CdZn3S4 [P3m1], Sb substituting for Cd, 1 in 4 | PBE (remark: doubtful: the moment doesn't fit the electron count, so bands are partly filled on this k-mesh) | theoretical width of the largest electronic gap close to E_F: 1.297 eV | theoretical energy gap between occupied and unoccupied states: 0.000 eV; vs experiment: Cd0.25Zn0.75S (alloy, P63mc): band gap 3.2 eV (film, optical absorption)
Ti2AlN MAX phase, neutral N on the Al site, 32 atoms per supercell, pure elements as reference | SevenNet-l3i5 (machine-learned potential) | E_f: 1.8 eV
FeNiSi [Cmcm] | r²SCAN (remark: not the ground state; doubtful: it includes the strain energy of another functional's geometry) | heat of formation: -0.2 eV/atom
Rb-Fe-Bi compound RbFe2Bi2 [I4/mmm] | PBEsol | volume: 24 Å³/atom
Hf2TiNb2C2N3 [Imm2] | r²SCAN | heat of formation: -1.4 eV/atom
MoVS2Te2 [P3m1], neutral vanadium on the Mo site, 24 atoms/cell | PBE+D3(BJ) | D(E) averaged from about 0.4 eV below to about 0.4 eV above E_F: 0.494 states/eV per atom | spin polarisation near the Fermi level: -19.03 % | total spin moment per cell: 3.451 Bohr magnetons | largest local spin magnetic moment μ_spin: 0.648 Bohr magnetons
MnTiSe3 (manganese titanium selenide) [P1], neutral Ti vacancy, 30 atoms per supercell, pure elements as reference | rVV10 | E_f: 2.4 eV
MgPt3N3F3 [Pm] | PET-MAD-S 1.6 (machine-learned potential) | volume: 14 Å³/atom
CaCO [I4mm], (100) surface, 5.4 Å film | PBE (remark: doubtful: it includes the strain energy of another functional's geometry) | surface energy σ: 0.5 J/m^2
Nb-W compound NbW [Cmmm], (010) slab, film 11.2 angstroms in thickness | LDA | E_vac − E_F: 4.9 eV
Zn2SSe(11-20) slab [R3m], film 7.8 angstroms in thickness | HSE06@PBE | ionization energy: 6.6 eV
rock-salt InP [Fm-3m] | PBE | D(E) averaged from about 0.2 eV below to about 0.2 eV above E_F: 0.550 states/eV per atom | avg. Fermi velocity v_F: 7.123 10⁵ m/s
B1 NaCl(110) slab, film 5.9 angstroms in thickness | WC | theoretical lowest direct band-gap energy E_dir: 4.102 eV; vs experiment: bulk NaCl (Fm-3m): band gap 9.0 eV (approximate, optical absorption)
HfZrN2 (hafnium zirconium nitride) [P-6m2], (11-20) slab, film 9.4 angstroms in thickness | PBE | D(E) averaged from about 0.2 eV below to about 0.2 eV above E_F: 0.510 states/eV per atom
Cu-Ir-Al compound CuIrAl [Pmmm] | PBEsol | D(E) averaged from about 0.4 eV below to about 0.4 eV above E_F: 0.355 states/eV per atom
2H-SiC [P63mc], neutral C vacancy, under +1.5% of biaxial strain in the (0001) plane, 36-atom cell, C-rich | SevenNet-0 (machine-learned potential) | E_f: 3.2 eV